compound; space group; system; experimental value; functional; remark; result
hexagonal SnReTe4; #187; -; -; SCAN; -; density of electronic states g(E) within roughly 0.2 eV on either side of the Fermi level 0.590 states/eV per atom
CoNi; R-3m; -; CoNi (alloy, Fm-3m): ordered moment = 1.8 μB (for Co, neutron diffuse scattering); WC; -; "density of electronic states g(E) within roughly 0.2 eV on either side of the Fermi level 1.079 states/eV per atom; Fermi velocity averaged over the Fermi surface 3.483 10⁵ m/s; degree of spin polarisation around E_F -71.26 %; largest local magnetic moment (spin contribution) 1.628 Bohr magnetons"
Cr3Si-type Mo3Al; -; -; -; revTPSS; -; density of electronic states g(E) within roughly 0.2 eV on either side of the Fermi level 0.440 states/eV per atom
hexagonal WVS4; #187; -; -; PBE+D3(BJ); -; "density of electronic states g(E) within roughly 0.2 eV on either side of the Fermi level 0.295 states/eV per atom; degree of spin polarisation around E_F -38.75 %; largest local magnetic moment (spin contribution) 0.684 Bohr magnetons"
tetragonal Mn2FeNi; #123; -; -; DFT-PBEsol; -; "density of electronic states g(E) within roughly 0.2 eV on either side of the Fermi level 0.985 states/eV per atom; Fermi velocity averaged over the Fermi surface 2.354 10⁵ m/s; degree of spin polarisation around E_F 28.63 %; largest local magnetic moment (spin contribution) 2.800 Bohr magnetons"
hexagonal TaMoN2Cl2; #187; -; -; r2SCAN+rVV10; -; density of electronic states g(E) within roughly 0.2 eV on either side of the Fermi level 0.459 states/eV per atom
trigonal Ni3AuInBi; #156; -; -; LDA (VWN); -; density of electronic states g(E) within roughly 0.2 eV on either side of the Fermi level 0.426 states/eV per atom
rhombohedral NbSiC2; #160; -; -; DFT-PBEsol; -; "density of electronic states g(E) within roughly 0.2 eV on either side of the Fermi level 0.459 states/eV per atom; Fermi velocity averaged over the Fermi surface 3.417 10⁵ m/s"
rock-salt indium mononitride; -; -; -; AM05; doubtful; density of electronic states g(E) within roughly 0.2 eV on either side of the Fermi level 0.015 states/eV per atom
orthorhombic Ti2Cl3I3; #38; +0.5% uniaxial deformation along [100]; -; PBE+D3(BJ); doubtful; "density of electronic states g(E) within roughly 0.2 eV on either side of the Fermi level 0.566 states/eV per atom; degree of spin polarisation around E_F 47.99 %"
tetragonal OsCu3; #123; -; -; DFT-PBE; -; "density of electronic states g(E) within roughly 0.2 eV on either side of the Fermi level 0.760 states/eV per atom; Fermi velocity averaged over the Fermi surface 4.757 10⁵ m/s"
hexagonal LiCaGa; #187; -2.4% biaxial strain parallel to (0001); -; r2SCAN+D4; doubtful; density of electronic states g(E) within roughly 0.2 eV on either side of the Fermi level 0.855 states/eV per atom
monoclinic CoPdTe4; #10; biaxially strained by -2.4% in the (001) plane, cell otherwise fixed; -; DFT (LDA); -; "density of electronic states g(E) within roughly 0.2 eV on either side of the Fermi level 0.395 states/eV per atom; average in-plane stress (tensile positive) -4.376 GPa"
NbWSe4; P-6m2; -3.6% biaxial strain in the (0001) plane, other dimensions held; -; GFN1-xTB (tight binding); -; "density of electronic states g(E) within roughly 0.2 eV on either side of the Fermi level 0.797 states/eV per atom; elastic strain energy 23.78 meV atom⁻¹; average in-plane stress (tensile positive) -6.143 GPa"
rhombohedral V2RuCoSi2; #166; -1.5% biaxial strain parallel to (0001); -; LAK; -; density of electronic states g(E) within roughly 0.2 eV on either side of the Fermi level 0.806 states/eV per atom
SnCuS2; P4mm; -; -; DFT (LDA); -; "density of electronic states g(E) within roughly 0.2 eV on either side of the Fermi level 0.362 states/eV per atom; Fermi velocity averaged over the Fermi surface 5.907 10⁵ m/s"